DFT (PBEsol) run on ordered Cd₀.₁₂₅Hg₀.₁₂₅Zn₀.₇₅Te (P3m1) (remark: without LO-TO splitting) finished: ω_max(Γ) = 198 1/cm
MACE-MPA-0+D3(BJ) (machine-learned potential) run on Mg₂Al₂S₃Te₂ (P3̄m1), under biaxial strain of -2.4% in the (0001) plane, other dimensions fixed (remark: without LO-TO splitting) finished: ω_max(Γ) = 568 1/cm
DFT (r2SCAN) run on VPdNi₂Ge₂ (P4mm) (remark: without LO-TO splitting) finished: ω_max(Γ) = 291 1/cm
rVV10 run on ordered In₀.₂₅Al₀.₂₅Ga₀.₅Te₀.₂₅Se₀.₇₅ (Cm) (remark: without LO-TO splitting) finished: ω_max(Γ) = 351 1/cm
DFT (r2SCAN) run on ordered GaP₀.₂As₀.₈ (I4̄m2), under biaxial strain of -0.8% in the (001) plane (remark: without LO-TO splitting) finished: ω_max(Γ) = 362 1/cm
PET-OMAD-S (machine-learned potential) run on Cd₂SnO₄ (C2/m) (remark: without LO-TO splitting) finished: ω_max(Γ) = 619 1/cm
DFT (PBEsol) run on NbMoPd (P4/nmm), -2% biaxial strain in the (001) plane (remark: without LO-TO splitting) finished: ω_max(Γ) = 277 1/cm
DFT (r2SCAN) run on KTlS (P3m1) (remark: without LO-TO splitting) finished: ω_max(Γ) = 217 1/cm
DFT (PBEsol) run on Sr₂K₂NiO₂Te₂ (I4/mmm) (remark: not the ground state; without LO-TO splitting) finished: ω_max(Γ) = 308 1/cm
DFT (PBEsol) run on YVO4 (I41/amd) (remark: without LO-TO splitting) finished: ω_max(Γ) = 900 1/cm; vs expt.: highest zone-centre phonon 891.1 cm⁻¹ (Raman)
DFT (PBEsol) run on Na₂Ga₂OSe₃ (C2) (remark: without LO-TO splitting) finished: ω_max(Γ) = 602 1/cm
GAM run on chalcopyrite AgInSe₂, -3% [110] uniaxial strain (remark: without LO-TO splitting) finished: ω_max(Γ) = 180 1/cm; vs expt.: unstrained AgInSe2 (I-42d): highest zone-centre phonon 219 cm⁻¹ (single crystal, polarised far-infrared reflectivity at room temperature)